Calculated properties

compound & space group & observed & method & volume per atom [Å³ per atom] \\
\hline
monoclinic Li$_{3}$Y$_{2}$ScS$_{6}$ & C2/m, #12 & - & r2SCAN meta-GGA & 19.6 \\
monoclinic C$_{9}$H$_{13}$NO$_{4}$ & Cc, #9 & - & r²SCAN+rVV10 & 8.4 \\
monoclinic Ba$_{2}$NpAmO$_{6}$ & C2/m, #12 & - & r²SCAN+U & 17.0 \\
orthorhombic NaScB$_{14}$ & Imma, #74 & - & r2SCAN meta-GGA & 8.2 \\
monoclinic Cs$_{3}$K$_{2}$UO$_{6}$ & C2/m, #12 & - & r2SCAN meta-GGA & 21.2 \\
hexagonal Mg$_{5}$Ag$_{4}$ & P6$_{3}$/mcm, #193 & - & r2SCAN meta-GGA & 18.7 \\
cubic TiTaFeRu & F$\bar{4}$3m, #216 & - & r2SCAN meta-GGA & 14.6 \\
orthorhombic CaAg$_{5}$Sn$_{2}$ & Immm, #71 & - & r2SCAN meta-GGA & 22.2 \\
tetragonal UCoP$_{2}$ & P4/nmm, #129 & - & r2SCAN meta-GGA & 16.1 \\
Rb4Ce3YS8 & R-3m & - & r²SCAN+rVV10 & 29.0 \\
trigonal RbAl(SeO$_{4}$)$_{2}$ & P$\bar{3}$m1, #164 & - & r2SCAN meta-GGA & 15.9 \\
tetragonal SrGdCoO$_{4}$ & I4mm, #107 & - & r²SCAN+U & 12.1 \\
triclinic C$_{11}$H$_{11}$ClN$_{2}$O$_{3}$ & P$\bar{1}$, #2 & - & r²SCAN+rVV10 & 9.4 \\
monoclinic Li$_{4}$BiGaO$_{6}$ & C2, #5 & - & r2SCAN meta-GGA & 9.7 \\
hexagonal Zr$_{3}$Cu$_{4}$Ge$_{2}$ & P$\bar{6}$2m, #189 & - & r2SCAN meta-GGA & 15.8 \\
triclinic FeNi$_{3}$Pd & P$\bar{1}$, #2 & - & r2SCAN meta-GGA & 11.8 \\
tetragonal Sr$_{2}$SnBi$_{4}$ & I4/mmm, #139 & - & r²SCAN+rVV10 & 33.9 \\
monoclinic HgCrTeO$_{6}$ & C2/c, #15 & - & r2SCAN meta-GGA & 13.0 \\
triclinic ZnMn$_{2}$GaO$_{6}$ & P1, #1 & - & r²SCAN+U & 9.8 \\
trigonal Cd$_{2}$PbAs$_{2}$ & P$\bar{3}$m1, #164 & - & r²SCAN+rVV10 & 25.0 \\
monoclinic Sr$_{2}$Mg$_{6}$Al & C2/m, #12 & - & r2SCAN meta-GGA & 27.8 \\
tetragonal Sr$_{2}$Cu$_{4}$ZnGa$_{3}$ & P$\bar{4}$m2, #115 & - & r2SCAN meta-GGA & 18.8 \\
monoclinic KCu$_{3}$Te$_{2}$ & C2/m, #12 & volume 23.66 Å³/atom (diffraction) & r2SCAN meta-GGA & 23.6 \\
tetragonal Y$_{8}$Ge$_{5}$Se & I$\bar{4}$, #82 & - & r2SCAN meta-GGA & 24.5 \\
Ba3AuN & P21/m & - & r²SCAN+rVV10 & 36.3 \\
cubic Co$_{4}$Zn$_{9}$ & I$\bar{4}$3m, #217 & - & r2SCAN meta-GGA & 13.0 \\
orthorhombic PuI$_{3}$Br & Imma, #74 & - & r²SCAN+rVV10 & 41.9 \\
VSiTe & P4/nmm & - & r²SCAN+rVV10 & 19.2 \\
BaMgCuSn2 & I-4m2 & - & r2SCAN meta-GGA & 26.5 \\
orthorhombic Nd$_{2}$GeB$_{2}$O$_{8}$ & Pbcn, #60 & volume 11.18 Å³/atom (293 K, diffraction) & r2SCAN meta-GGA & 11.3 \\
orthorhombic YNi$_{5}$Zn$_{7}$ & Imm2, #44 & - & r2SCAN meta-GGA & 13.4 \\
tetragonal LaCoRhP$_{2}$ & I$\bar{4}$m2, #119 & - & r2SCAN meta-GGA & 17.1 \\